ZrCr2AlC2 in P6_3/mmc
functional: PET-OMat-S (machine-learned potential)
lowest q = 0 optical phonon frequency ν_opt (minus sign if imaginary): 64.35 1/cm

V2CO in P6_3/mmc
functional: PBEsol
density of states within about 0.2 eV of the Fermi energy: 0.614 states/eV per atom

IrCu2Ni in I4/mmm, (100)-plane biaxial strain: -2.4%, cell clamped out of plane
functional: PET-OMat-S (machine-learned potential)
strain energy per atom: 19.10 meV atom⁻¹
average in-plane stress (tensile positive): -11.16 GPa

C23H12F3NO6Se4 in P-1, on the lattice of C23H12F3NO6S4
functional: MS-B86bl
remark: doubtful
average electron effective mass: 6.12 m_0

D019 Ni3In
functional: RPA@PBEsol
remark: doubtful: it includes the strain energy of another functional's geometry
formation energy from the elements: -0.09 eV/atom
experiment: formation enthalpy -47.1 kJ/mol (at 298 K)

Rb2MnH4 in I4/mmm, same cell size and shape as Rb2MgH4
functional: BEEF-vdW
magnetization M: 0.71 μ_B/atom

CuNiSbS3 in P2_12_12_1, biaxial ε_∥ = -0.5%, (001) plane
functional: PBEsol
strain energy per atom: 0.302 meV atom⁻¹
average in-plane stress (tensile positive): -0.467 GPa

Cu2MnGeS4 in I-42m, (001)-plane biaxial strain: +2%, cell clamped out of plane
functional: PBEsol
calculated E_g: 0.00 eV
experiment: unstrained Cu2MnGeS4 (Pmn21): band gap 2.21 eV